[rVV10] skippenite (Bi2Se2Te) (space group R-3m): volume = 31.9 Å³ per atom [measured: volume = 29.43 Å³/atom (diffraction)]
[DFT (PBEsol)] Fe4IrCd5 (space group P4/mmm): volume = 15.5 Å³ per atom
[r²SCAN+D3(BJ)] In2Ga2SSe3 (space group Pm), -1.2% biaxial strain in the (001) plane: volume = 25.7 Å³ per atom
[rev-vdW-DF2] Hf2RuIr (space group Fm-3m): volume = 17.1 Å³ per atom